Simulation summary

Ru2Rh2Co (Immm) by DFT-LDA => mean density of states in a window of roughly ±0.2 eV centred on E$_{F}$ 1.229 states/eV per atom, spin polarisation of the electronic states near the Fermi level 3.11 %, largest on-site spin moment 0.613 Bohr magnetons
MgZrN2 (R-3m), -1% biaxial strain in the (0001) plane by r2SCAN+rVV10 => volume per atom 11 Å^3/atom
Ag$_{8}$CuNi (Cmmm, orthorhombic), biaxially strained by -3% in the (001) plane by PET-OMAD-S (machine-learned potential) => energy relative to the unstrained structure 11.65 meV atom⁻¹, average in-plane stress (σ$_{xx}$ + σ$_{yy}$)/2 (tensile > 0) -4.400 GPa
C49 Si$_{2}$Ti by PET-OMat-S (machine-learned potential) => volume per atom 14 Å^3/atom; vs experiment: Si2Ti (Fddd): volume 14.14 Å³/atom (diffraction)
Sb$_{2}$TiW$_{5}$ (P$\bar{4}$m2, tetragonal) by hybrid DFT (HSE06) => lowest q = 0 optical phonon frequency ν$_{opt}$ (minus sign if imaginary) 93.21 cm^-1
InS$_{2}$Sc (R$\bar{3}$m, rhombohedral), -1.5% biaxial strain parallel to (0001), zero out-of-plane strain by DFT (PBEsol) => calculated energy band gap 0.2 eV
MoO$_{12}$W$_{3}$ (Pm, monoclinic) by DFT (PBEsol) => lowest q = 0 optical phonon frequency ν$_{opt}$ (minus sign if imaginary) -94.19 cm^-1
Cs$_{3}$IO (Pm$\bar{3}$m, cubic) by DFT (PBEsol) => volume per atom 39 Å^3/atom
CaBi2O6 (P-31m), -0.5% biaxial strain in the (0001) plane by BLYP+D3(BJ) (remark: doubtful: it relaxed to a cell whose proportions differ from the given one's by over 8%; without LO-TO splitting) => maximum zone-center phonon frequency (no LO-TO splitting) 535 cm^-1
AlCoMn$_{2}$ (F$\bar{4}$3m, cubic), strained +1.5% in shear between [110] and [001] by DFT (PBEsol) (remark: doubtful) => largest on-site spin moment 2.393 Bohr magnetons, energy relative to the unstrained structure 1.258 meV atom⁻¹, shear stress 2.390 GPa
CuFrO$_{2}$ (Cmcm, orthorhombic) by DFT (r2SCAN) (remark: doubtful) => conduction-band effective mass 1.59 m₀
BaHfLi$_{2}$SSe$_{3}$ (Cm, monoclinic) by DFT (r2SCAN) => static ε$_{r}$ 10
CsF$_{6}$NaZr (P312, trigonal) by WC => calculated energy band gap 7.1 eV
Al$_{5}$RuTi$_{2}$ (Cmmm, orthorhombic) by hybrid DFT (HSE06) (remark: doubtful: it includes the strain energy of another functional's geometry) => formation energy -0.5 eV atom⁻¹
CaScS2 (P4/mmm) by DFT (r2SCAN) => mean density of states in a window of roughly ±0.2 eV centred on E$_{F}$ 0.357 states/eV per atom, average v$_{F}$ 6.189 10⁵ m/s, polarization-averaged intraband plasma energy 4.460 eV, Drude plasma frequency for light polarized in the basal plane 4.515 eV, Drude plasma energy ħω_p along the c axis 4.347 eV, directionally averaged resistivity–mean free path product 16.25 10⁻¹⁶ Ω m²
AuCrO$_{2}$ (R$\bar{3}$m, rhombohedral), lattice fixed to that of AuNiO$_{2}$ by BEEF-vdW => net magnetic moment μ 0.8 Bohr magnetons per atom
CdZnSnO4 (Imma) by DFT (PBEsol) => lowest q = 0 optical phonon frequency ν$_{opt}$ (minus sign if imaginary) 51.67 cm^-1, direction-averaged lattice contribution to the thermal conductivity at 300 K 7.662 W/m-K, average κ$_{L}$ at 300 K (isotopically pure) 7.799 W/m-K
As$_{4}$Ga$_{6}$InSb$_{3}$ (Cm, monoclinic) by hybrid DFT (HSE06) => calculated energy band gap 0.4 eV
Zr-Mn-Co-Cu compound ZrMn3CoCu (R3m) by SevenNet-l3i5 (machine-learned potential) => formation energy 0.0 eV atom⁻¹
BiLi$_{2}$Rb$_{4}$Sb (Amm2, orthorhombic), ε_[001] = +1.5%, uniaxial by hybrid DFT (HSE06) => lowest q = 0 optical phonon frequency ν$_{opt}$ (minus sign if imaginary) 41.93 cm^-1
ScPt2Ni (Cmmm) by DFT (PBEsol) => volume per atom 14 Å^3/atom
O$_{4}$PbZn$_{3}$ (P$\bar{4}$m2, tetragonal) by DFT (r2SCAN) => ρ 7.070 g/cm3, mean NN distance 2.035 Å, lattice constant a 3.399 Å, c lattice constant 9.500 Å, average distance from the Pb site to its 4 nearest neighbors 2.379 Å
Cd$_{3}$HgSe$_{6}$Zn$_{2}$ (Cm, monoclinic) by HSEsol => conduction-band effective mass 0.09 m₀
Pb6SiO8 (F-43m) by DFT (r2SCAN) => volume per atom 20 Å^3/atom
Ba$_{3}$C$_{8}$Sr (C2, monoclinic) by DFT-LDA => formation energy 0.2 eV atom⁻¹
SeTeTi (F$\bar{4}$3m, cubic) by DFT (PBEsol) => mean density of states in a window of roughly ±0.4 eV centred on E$_{F}$ 0.525 states/eV per atom, polycrystalline shear modulus in the Voigt-Reuss-Hill approximation 15.06 GPa, E$_{Hill}$ 40.41 GPa, second-order elastic constant C$_{11}$ 58.79 GPa, second-order elastic constant C$_{12}$ 34.45 GPa, second-order elastic constant C$_{44}$ 17.36 GPa
CuO (P4$_{2}$/mmc, tetragonal), biaxially strained by +1.5% in the (100) plane by DFT (r2SCAN) => c lattice constant 5.199 Å, ρ 6.059 g/cm3, mean NN distance 1.940 Å, distance from oxygen to the closest atom in its first coordination shell 1.934 Å, maximum first-shell O–neighbour separation r$_{max}$ 1.958 Å, strain perpendicular to the (100) plane -1.437 %; vs experiment: unstrained CuO (C2/c): density 6.48 g/cm³
La$_{2}$O$_{4}$SeTeY$_{2}$ (Amm2, orthorhombic) by r2SCAN0 => calculated energy band gap 3.9 eV
Al$_{2}$GaN$_{4}$Y (Pmm2, orthorhombic) by r2SCAN+D3(BJ)-ATM => calculated energy band gap 2.3 eV
FePd$_{5}$ (P$\bar{6}$2m, hexagonal) by WC => net magnetic moment μ 0.8 Bohr magnetons per atom
Ni$_{3}$Ta$_{4}$ (P6/mmm, hexagonal) by DFT (r2SCAN) => mean density of states in a window of roughly ±0.4 eV centred on E$_{F}$ 0.860 states/eV per atom, highest phonon frequency at q = 0 for the cell used in the calculation 327.4 cm^-1
In3GaP2Sb2 (C2), +3% biaxial strain in the (100) plane by DFT (PBEsol) => volume per atom 29 Å^3/atom